DFT results

orthorhombic CRe<sub>2</sub>SiY (Cmcm, #63) by DFT-PBEsol -> density of states N(E) averaged over approximately E<sub>F</sub> ± 0.2 eV 0.436 states/eV per atom
orthorhombic BeCdSeTe (Pmm2, #25) by DFT-PBE -> min. optical phonon freq. at Γ (imag. as negative) 65.57 1/cm
cubic VZn<sub>3</sub> (Pm-3m, #221) by WC -> density of states N(E) averaged over approximately E<sub>F</sub> ± 0.2 eV 0.461 states/eV per atom, Fermi velocity averaged over the Fermi surface 3.789 10⁵ m/s, isotropic shear modulus μ (Hill approximation) 80.46 GPa, Young's modulus (Voigt–Reuss–Hill average) 203.1 GPa, C<sub>11</sub> 212.0 GPa, C<sub>12</sub> 107.2 GPa
orthorhombic CCrTe (Pmn2<sub>1</sub>, #31), (010) plane strained biaxially by +1% by DFT-PBE -> density of states N(E) averaged over approximately E<sub>F</sub> ± 0.2 eV 0.326 states/eV per atom, DOS spin polarization near E<sub>F</sub> 69.73 %, maximum spin magnetic moment on a single atom 2.342 μ_B, strain energy per atom 2.209 meV per atom, ⟨σ<sub>∥</sub>⟩ (tension positive) 2.409 GPa
tetragonal MgO<sub>5</sub>Zn<sub>4</sub> (I-4, #82), (001) plane strained biaxially by +2% by DFT-PBEsol -> electron effective mass m* 0.19 m_e
raspite (lead tungsten oxide) (P2<sub>1</sub>/c, #14), -0.5% [100] uniaxial strain by PET-OMat-S (machine-learned potential) -> atomic volume 15.9 Å^3/atom [experiment: unstrained PbWO4 (P21/c): volume = 14.89 Å³/atom (diffraction)]
orthorhombic IrO<sub>8</sub>Ru<sub>2</sub>V (Imm2, #44), P = 10 GPa by DFT-PBEsol -> density of states N(E) averaged over approximately E<sub>F</sub> ± 0.4 eV 0.477 states/eV per atom
GeO2 (C2/c) by PBEsol+D3 -> calculated band gap E<sub>g</sub> 3.08 eV [experiment: GeO2 (rutile, P42/mnm): band gap = 4.68 eV]
trigonal Mo<sub>2</sub>NbS<sub>8</sub>W (P3m1, #156), +1.5% [1-100] uniaxial strain by PBE+D3(BJ) (remark: doubtful) -> density of states N(E) averaged over approximately E<sub>F</sub> ± 0.4 eV 0.187 states/eV per atom
orthorhombic Mg<sub>3</sub>O<sub>8</sub>Zn<sub>5</sub> (Amm2, #38) by MACE-MPA-0 (machine-learned potential) -> atomic volume 12.9 Å^3/atom
trigonal Ga<sub>4</sub>S<sub>2</sub>SeTe (P3m1, #156), (0001) plane strained biaxially by -3.6% by PET-OMAD-S+D3(BJ) (machine-learned potential) -> strain energy per atom 22.97 meV per atom, ⟨σ<sub>∥</sub>⟩ (tension positive) -4.666 GPa
monoclinic Au<sub>3</sub>In<sub>2</sub>Sn (C2/m, #12) by PBE+D3 (remark: doubtful: it includes the strain energy of another functional's geometry) -> enthalpy of formation -0.10 eV/atom
orthorhombic Si<sub>4</sub>TiZr (F222, #22) by PBE+rVV10L (remark: doubtful: it includes the strain energy of another functional's geometry) -> enthalpy of formation -0.56 eV/atom
orthorhombic BaO<sub>2</sub>SV (Pmm2, #25), moments aligned ferromagnetically by r2SCAN+rVV10 -> net magnetization 0.20 Bohr magnetons per atom
PbBi6Te10 (R-3m), -2.25% biaxial strain in the (0001) plane, other dimensions held by GFN1-xTB (tight binding) -> strain energy per atom 14.04 meV per atom, ⟨σ<sub>∥</sub>⟩ (tension positive) -3.608 GPa
6H-zinc monosulfide, -3% [0001] uniaxial strain by Stillinger-Weber (force field) -> strain energy per atom 4.007 meV per atom, applied uniaxial stress (σ > 0 for tension) -2.303 GPa
orthorhombic GeSi<sub>3</sub>Ti<sub>4</sub> (Fmmm, #69) by DFT (r2SCAN) -> density of states N(E) averaged over approximately E<sub>F</sub> ± 0.2 eV 0.559 states/eV per atom
monoclinic Al<sub>3</sub>GaN<sub>4</sub> (Pm, #6), (010) plane strained biaxially by +2% by PBE+D4 -> electron effective mass m* 0.26 m_e
trigonal Si<sub>5</sub>Sn (P3m1, #156) by DFT-PBE -> min. optical phonon freq. at Γ (imag. as negative) 71.09 1/cm
CrOBr (chromium oxide bromide), nanosheet, in-plane ε<sub>xx</sub> = ε<sub>yy</sub> = -1.5% by PBE+U -> net magnetization 1.00 Bohr magnetons per atom
cubic O<sub>6</sub>PSbSr<sub>2</sub> (Fm-3m, #225) by DFT-PBE -> electron effective mass m* 0.39 m_e
CaCdPd5Zn5 (P3m1) by WC -> density of states N(E) averaged over approximately E<sub>F</sub> ± 0.4 eV 0.421 states/eV per atom
wurtzite carborundum, initial structure: wurtzite by DFT (r2SCAN) -> calculated band gap E<sub>g</sub> 2.66 eV [experiment: band gap = 3.33 eV (2H, indirect, exciton gap)]
hcp elemental cadmium by RPBE -> (ρλ)_ab 10.41 10⁻¹⁶ Ω m², ρ<sub>0λ</sub> along c 11.79 10⁻¹⁶ Ω m²